Computed values

ordered Ta1.5Nb0.5VN3 [P321, No. 150] (ε_biax = -0.8% in the (0001) plane) was studied in DFT-PBE, where its volume equals 10.6 Å^3/atom.

Within DFT-r2SCAN, Y2PF3 [Cmmm] (remark: doubtful) is found to have a reciprocal of the direction-averaged inverse hole effective mass of 2.419 mₑ.

Measurements on unstrained BiTe (P-3m1) find a volume of 33.89 Å³/atom (diffraction). BiTe (bismuth monotelluride) [P-3m1, No. 164] (ε_biax = -3% in the (0001) plane) was studied in PET-MAD-S 1.6+D3(BJ) (machine-learned potential), where its volume equals 34.1 Å^3/atom.

Within DFT-PBE, Ti2Ni2AlP [R3m, No. 160] is found to have a volume of 14.7 Å^3/atom.

As measured, PbSnO3 (phase not stated) has a density of 8.1 g/cm³. Within DFT-r2SCAN, cubic perovskite PbSnO3 [Pm-3m] is found to have an a-axis length of 4.081 Å, a calculated density of 9.136 g/cm^3 and a mean NN distance of 2.209 Å.

Within revPBE, B2 PdAl is found to have a volume of 14.8 Å^3/atom.

In the lab, CaF2 (fluorite, Fm-3m) shows an electronic permittivity of 2.05 (300 K, FT-IR reflectivity and transmittance with Lorentz fit) and a refractive index of 1.43 (at 1000 nm). Within DFT-r2SCAN, CaF2 [Pnma] is found to have a direction-averaged optical dielectric constant of 2.332 and a mean long-wavelength refractive index of 1.527.

Ga2AlP2As [P3m1, No. 156] (ε_biax = -2.4% in the (0001) plane) was studied in PET-OMAD-S (machine-learned potential), where its volume equals 20.3 Å^3/atom.

Within WC, LuAg [Pm-3m, No. 221] is found to have a C44 of 51.07 GPa, a Poisson's ratio νH in the Hill approximation of 0.320, a longitudinal sound speed in the polycrystalline material of 3.643 km s⁻¹, an aggregate shear-wave velocity VS of 1.874 km s⁻¹ and a θD from elastic constants of 225.1 K.

Within PBE0@PBE, Li2ZrWO6 [R3] is found to have a calculated VBM–CBM gap of 5.80 eV.

CoPd3 [P63/mmc, No. 194] was studied in EAM (force field), where its volume equals 14.0 Å^3/atom.

HfSiO4 (hafnium silicate) [F-43m, No. 216] (ε_biax = +1% in the (111) plane) was studied in DFT (LDA), where its CBM effective mass equals 0.65 mₑ.

Within DFT-PBE, LiSi2C4 [Amm2] is found to have a volume of 12.5 Å^3/atom.

Within MACE-MPA-0+D3(BJ) (machine-learned potential), PbHgTe2 [R3m] is found to have a volume of 36.2 Å^3/atom.

Within DFT-PBEsol, CoNiSb6 [C2/m, No. 12] (ε_biax = +2% in the (001) plane) is found to have an E_strain of 9.381 meV per atom and a direction-averaged in-plane stress σip (positive for tension) of 2.940 GPa.

B3As2Sb [P3m1, No. 156] (ε = -2.4% along [0001], all other strain components zero) was studied in DFT-PBEsol, where its mean NN distance equals 2.066 Å, its minimum first-shell coordination distance d_min of As equals 2.018 Å and its first-shell As bond distance (max.) equals 2.113 Å.

Sc3Ni4Si4 [Immm] was studied in DFT-PBE, where its volume equals 14.3 Å^3/atom.

In2CoSn [P3m1] was studied in DFT-PBE, where its net spin moment equals 0.19 μB per atom.

Within DFT-PBE, LuIn2GaO6 [P-6m2] (remark: doubtful) is found to have a calculated lowest direct band-gap energy E_dir of 1.397 eV.

Within PW91, EuSnNSb [P3m1, No. 156] is found to have a net spin moment of 1.78 μB per atom.

HgMg2SeTe2 [P3m1, No. 156] (ε_biax = -1.2% in the (0001) plane) was studied in DFT-PBEsol (remark: without LO-TO splitting), where its ω_max(Γ) equals 292 cm-1.

Within DFT-PBE, a two-dimensional structure of BiSbSeTe2 is found to have a CBM effective mass of 0.10 mₑ.

Measurements on unstrained CaCH2O3Cl (C2/m) find a volume of 11.88 Å³/atom (diffraction). CaCH2O3Cl [C2/m, No. 12] (ε_biax = -1% in the (001) plane) was studied in SevenNet-l3i5 (machine-learned potential), where its volume equals 12.2 Å^3/atom.

ordered In0.5Ga0.5S0.5Se0.5 [R3m, No. 160] was studied in optB88-vdW, where its formation energy equals -0.61 eV/atom.

HfZr2Nb2N5 [R3m, No. 160] (under 16 GPa pressure) was studied in DFT-r2SCAN, where its (V − V0)/V0 equals -4.896 %.

TiTa2NbN4 [R3m, No. 160] (under 6 GPa pressure) was studied in DFT (LDA), where its near-Fermi-level density of states (DOS, window half-width ≈ 0.2 eV) equals 0.426 states/eV per atom.

Experiment gives In0.5Ga0.5N (alloy, wurtzite, P63mc) a band gap of 1.75 eV (film, 295 K, optical absorption). InGaN2 [P3m1] was studied in GW (G0W0@PBE), where its calculated VBM–CBM gap equals 0.72 eV.

Within DFT-PBE, ordered Sn1.5GeSi0.5N4 [Pm, No. 6] (-1.5% uniaxial strain parallel to [100]) (remark: doubtful) is found to have a reciprocal of the direction-averaged inverse hole effective mass of 1.661 mₑ.

Within SevenNet-0 (machine-learned potential), MnFePtNi9 [P4mm] (+1.5% shear strain between [001] and [110]) is found to have an E_strain of 0.713 meV per atom and a shear component of the stress tensor of 1.326 GPa.

MgZn2O3 [P3m1, No. 156] (ε_biax = +0.75% in the (10-10) plane) was studied in DFT-PBEsol, where its reciprocal of the direction-averaged inverse hole effective mass equals 0.724 mₑ, its E_strain equals 0.667 meV per atom and its direction-averaged in-plane stress σip (positive for tension) equals 1.343 GPa.

Ti2NbTa2C5 [R3m, No. 160] (-3% uniaxial strain parallel to [1-100]) was studied in DFT (LDA), where its volume equals 10.2 Å^3/atom.

Within LDA+SOC, AlBN2 [C2/m, No. 12] is found to have a volume of 10.3 Å^3/atom.